tetragonal SnGaRh₂La (#129) by r2SCAN meta-GGA → ε2^inter(3 eV) 9.2, ε2^inter(5 eV) 5.7
cubic IrTlCs₂Br₆ (#225) by r2SCAN+rVV10 → number of 5p electrons per cesium atom in filled states 6.0, occupied Cs 5p band centre relative to the VBM -7.56 eV, number of 6s electrons per thallium atom in filled states 1.9, occupied Tl 6s band centre relative to the VBM -4.20 eV, number of 6p electrons per thallium atom in filled states 1.0, number of 5d electrons per iridium atom in filled states 7.6
TlPaOS2 (P4/mmm) by r2SCAN+SOC → energy separation of the spin-split valence bands 0.00 meV, spin-splitting parameter α of the valence band 0.00 eV Å, conduction-band spin splitting 0.00 meV, conduction band spin splitting parameter αc 0.00 eV Å
cubic Ag₃Sc₃Sb₄ (#220) by r2SCAN meta-GGA → elastic constant C11 118 GPa, elastic constant C12 56.6 GPa, elastic constant C44 25.7 GPa
triclinic VMnBiO₅ (#2) by r2SCAN+U → convex hull distance ΔE_hull 34 meV atom⁻¹, crystallographic density Dx 5.97 g/cc, formation energy E_f calculated with spin–orbit coupling (SOC) -1.987 eV per atom
monoclinic AgLaPbTe₃ (#11) by r2SCAN+rVV10 → number of 4f electrons per lanthanum atom in filled states 0.2, occupied La 4f band centre relative to the VBM -1.26 eV, number of 5s electrons per tellurium atom in filled states 1.7, occupied Te 5s band centre relative to the VBM -10.68 eV, number of 5p electrons per tellurium atom in filled states 4.5, occupied Te 5p band centre relative to the VBM -2.03 eV
monoclinic SnGeP₂O₈ (#12) by r2SCAN+SOC → energy separation of the spin-split valence bands 0.00 meV, spin-splitting parameter α of the valence band 0.00 eV Å, conduction-band spin splitting 0.00 meV, conduction band spin splitting parameter αc 0.00 eV Å
triclinic C₆H₁₂N₂O₈S₂ (#2) by HSE06 hybrid DFT → calculated band gap Eg 5.47 eV
monoclinic NiPbTl₂O₆ (#5) by r2SCAN+U → absolute value of the nuclear quadrupole coupling constant of nickel 32.0 MHz, Ni NQR frequency ν_NQR (highest line) 16.0 MHz
tetragonal ZnCuMg (#115) by r2SCAN meta-GGA → absolute value of the nuclear quadrupole coupling constant of zinc 10.4 MHz, Zn NQR frequency ν_NQR (highest line) 3.08 MHz
tetragonal GaZn₂Ir₅B₂ (#127) by r2SCAN meta-GGA → absorption cross section per unit volume of a small sphere in water from 400 to 700 nm 15 μm²/μm³, absorption cross section per unit volume of a small sphere in water from 700 to 1350 nm 7.2 μm²/μm³
monoclinic Ga₂InBa₃O₈ (#12) by r2SCAN meta-GGA → m*_DOS (electrons) 4.2 m0, effective DOS Nc (T = 300 K) 2.2e+20 cm⁻³, CB1–CB2 separation within the CBM spin channel 3.20 eV, energy separation to the opposite-spin conduction band minimum 2.37 eV, hole mass 2.3 m0, DOS effective mass m*_DOS (holes) 5.8 m0
tetragonal AgPt₂Mg₃ (#123) by r2SCAN meta-GGA → number of 5d electrons per platinum atom in filled states 9.4, centroid of the occupied Pt 5d PDOS (EF = 0) -3.49 eV, number of 4d electrons per silver atom in filled states 9.9, centroid of the occupied Ag 4d PDOS (EF = 0) -5.37 eV
monoclinic Ho(CH₃ON)₂(HCO₂)₃ (#5) by r2SCAN meta-GGA → number of 2p electrons per nitrogen atom in filled states 4.1, occupied N 2p band centre relative to the VBM -5.19 eV, number of 1s electrons per hydrogen atom in filled states 0.7, occupied H 1s band centre relative to the VBM -5.99 eV, number of 5d electrons per holmium atom in filled states 1.2, occupied Ho 5d band centre relative to the VBM -3.96 eV
C32H36N8O2Tl2 (P-1) by r2SCAN+rVV10 → B/G 2.29, longitudinal speed of sound 3.13 km/s, transverse elastic wave velocity vt 1.64 km/s, average sound velocity 1.84 km/s, characteristic Debye temperature Θ 258 K, minimum lattice thermal conductivity κ_min 0.79 W/(m·K)
tetragonal NbHf₄N₅ (#87) by r2SCAN meta-GGA → average volume of hafnium atoms by Bader partitioning 10.8 Å³, average volume of niobium atoms by Bader partitioning 12.8 Å³, average volume of nitrogen atoms by Bader partitioning 11.7 Å³
Fe2ZrF8 (C2/m) by r2SCAN+U → principal EFG component Vzz at the Fe site 16.4 ×10²¹ V/m², (Vxx − Vyy)/Vzz at the Fe site 0.19, principal EFG component Vzz at the Zr site 7.76 ×10²¹ V/m², (Vxx − Vyy)/Vzz at the Zr site 0.22, absolute value of the nuclear quadrupole coupling constant of zirconium 33.0 MHz, Zr NQR frequency ν_NQR (highest line) 9.81 MHz
tetragonal AlPdRuSc (#99) by r2SCAN meta-GGA → E_f -0.86 eV per atom
orthorhombic SnGa₆In (#38) by r2SCAN meta-GGA → bare Drude plasma energy 8.78 eV, minimum Drude plasma frequency over polarization directions 8.57 eV, lowest bulk plasmon energy 13.28 eV, localized surface plasmon resonance quality factor −ε1/ε2 at 633 nm 1.4, solar absorptance αs (opaque) 13 %, luminous transmittance of a 10 nm thick film 10 %
NiTiF6 (R-3) by r2SCAN+U → volume 12.6 Å³/atom
monoclinic VAgSrTe₃ (#11) by r2SCAN+rVV10 → average volume of silver atoms by Bader partitioning 20.0 Å³, average volume of strontium atoms by Bader partitioning 20.0 Å³, average volume of vanadium atoms by Bader partitioning 12.8 Å³, average volume of tellurium atoms by Bader partitioning 37.1 Å³
orthorhombic AlWV₄ (#65) by r2SCAN meta-GGA → average net Bader charge per V atom 0.31 e, average net Bader charge per W atom -1.43 e, average net Bader charge per Al atom 0.19 e
trigonal NpScYO₆ (#163) by r2SCAN+U → calculated band gap Eg 2.75 eV
trigonal MgNiO₂H₂Cl₂ (#156) by r2SCAN+U+rVV10 → electron effective mass 5.00 m0
triclinic C₁₅H₁₅Cl₂N₃O₄ (#2) by r2SCAN+rVV10 shifted to the HSE06 gap → direct absorption onset at α = 1 μm⁻¹ 4.55 eV, calculated blueshift of the absorption onset from the bandgap 0.10 eV, direct absorption onset at α = 10 μm⁻¹ 4.71 eV, α_direct at λ = 589 nm 0.00 per μm, photovoltaic efficiency limit of a 0.5 μm film from direct optical transitions 0.0 %
η-Sn₄Au (#68) by r2SCAN meta-GGA → volume 25.5 Å³/atom [lab value: Sn4Au (Aea2): volume = 24.84 Å³/atom (diffraction)]
orthorhombic Fe₂YSrO₆ (#31) by HSE06 hybrid DFT → magnitude of the largest Fe magnetic moment within atomic spheres 3.75 μ_B, magnitude of the largest O magnetic moment within atomic spheres 0.12 μ_B
Sc2In3PuTe6 (C2/m) by r2SCAN+rVV10 shifted to the HSE06 gap → index of refraction for b-polarized light (589 nm) 3.94, refractive index (589 nm, 40° from c) 4.12, refractive index n at 22° from [100] (λ = 589 nm) 4.36
tetragonal NiEuSrO₂Br₂ (#107) by r2SCAN+U → average net Bader charge per Sr atom 1.57 e, average net Bader charge per Eu atom 1.60 e, average net Bader charge per Ni atom 1.13 e, average net Bader charge per O atom -1.38 e, average net Bader charge per Br atom -0.77 e
orthorhombic MnY₂Si (#38) by r2SCAN meta-GGA → plasma energy 2.27 eV, √⟨v_F²⟩ 2.46 ×10⁵ m/s, resistivity–mean free path product (ρλ) 26.4 ×10⁻¹⁶ Ω m², minimum plasma frequency 1.46 eV, ωp,max 2.58 eV, electrical resistivity times electron mean free path (ρ·λ) for transport along the best axis 20.1 ×10⁻¹⁶ Ω m²
NASICON-type NaZr₂As₃O₁₂ by r2SCAN meta-GGA → E_f -2.27 eV per atom
BaSrPdO3 (C2/m) by r2SCAN shifted to the HSE06 gap → calculated blueshift of the absorption onset from the bandgap 1.35 eV, direct absorption onset at α = 10 μm⁻¹ 3.54 eV, α_direct at λ = 589 nm 0.00 per μm, photovoltaic efficiency limit of a 0.5 μm film from direct optical transitions 3.0 %